Calculated properties

Crystal; Symmetry; System; Functional; Remark; Calculated band gap [eV]; measured
HfFe5; F-43m, No. 216; +3.6% uniaxial strain parallel to [110]; OFR2; -; 0.0; -
Cs2TeSOF4; Cm, No. 8; -; HSE06; -; 3.5; -
Zr2Si3; Fdd2, No. 43; -; TM; -; 0.0; -
RbK2ReO4; I-4, No. 82; ε_biax = +1.6% in the (001) plane; r2SCAN; -; 2.5; -
Au2CdSiSe2STe; Cm; -; HSE06; -; 1.0; -
BaCuAgGeS3Se; P1, No. 1; cell parameters taken from SrCuAgGeS3Se; HSE06; -; 1.8; -
antiperovskite Mn4N; -; -; MS-B86bl; -; 0.0; -
GdNbO4; P2/c, No. 13; -; PBEsol; -; 3.2; GdNbO4 (C2/c): optical gap 4.93 eV (from a fit that allows for excitons, at an unstated temperature, by diffuse reflectance, on a powder)
CuNiSb; F-43m; -; r2SCAN; -; 0.0; -
HfO2; Pca21, No. 29; under biaxial strain of +2% in the (100) plane, other dimensions fixed; r2SCAN; -; 4.8; unstrained HfO2 (amorphous): band gap 5.7 eV (electron energy loss spectroscopy)
BaGe2Br6; C2/m, No. 12; cell parameters taken from PbGe2Br6; HSE06; -; 3.3; -
Hf4AsC2S; P-6m2; -; HSE03; -; 0.0; -
ZrTe2; R-3m; at 1.5 GPa; SCAN+rVV10; -; 0.0; -
Ba2IrPtO6; Fm-3m, No. 225; -; LDA; not the ground state; 0.0; -
K3InBr4; I4/mmm; +3.6% biaxial strain in the (001) plane; HSE06; -; 3.3; -
InAl5As3Sb3; P3m1, No. 156; under biaxial strain of -1.5% in the (11-20) plane, other dimensions fixed; SCAN; -; 0.7; -
CdO; I4/m; +2.4% uniaxial strain along [100]; HSE06; -; 1.6; unstrained CdO (Fm-3m): optical gap 2.3 eV
Ni2AuZn3; P4/mmm; -; HSE06; -; 0.0; -
TaNiAl; P-6m2; -; r2SCAN; -; 0.0; -
Cu2ZnSiSe4; I-42m; -; WC; -; 0.3; Cu2ZnSiSe4 (wurtz-stannite, Pmn21): band gap 2.15 eV (indirect, E perpendicular to c, extrapolated to 0 K)
Mg4RhCu; I422, No. 97; [110], [001] shear strain component = +2.25%; HSE06; -; 0.0; -
LaCuOS; P4/nmm, No. 129; -; DD-RSH-CAM+SOC; -; 3.7; band gap 3.1 eV (298 K)
InGaSSe2; Cc; -; HISS; -; 2.5; -
InAl3N4; P3m1, No. 156; at 4 gigapascals; HSE03; -; 2.4; -
CoCu5; Cmmm, No. 65; -; WC; -; 0.0; -
WV3S6Te2; P3m1; -; HSE06; -; 0.0; -
Ti2Sn; P63/mmc, No. 194; -; HSE06; -; 0.0; -
Ruddlesden-Popper Ba2SnO4; -; -; HSE06; -; 4.4; -
MgGe2O5; Cmcm, No. 63; -; HSE06; -; 4.4; -
Au2In; Cmcm, No. 63; cell parameters taken from Li2In; HSE12; -; 0.0; -
Pb4CdS3Se2; I4mm; +2.25% biaxial strain in the (110) plane; HSE06; -; 0.9; -
Li2BaGeO4; I-42m; -; PBEsol; -; 3.9; -